First-principles data

1. CuPt-ordered In₀.₅Al₀.₅P: GFN1-xTB (tight binding) mean atomic volume 23.8 Å³ per atom
2. vacancy-ordered double perovskite Cs2WCl6 (Fm-3m): PBEsol mean atomic volume 29.0 Å³ per atom [experiment: volume 29.87 Å³/atom (293 K, diffraction)]
3. MgSiS₃ (Cc): PBEsol mean atomic volume 22.2 Å³ per atom
4. Co₂Pd₂Si₃Ge (Pm): PBE mean atomic volume 13.8 Å³ per atom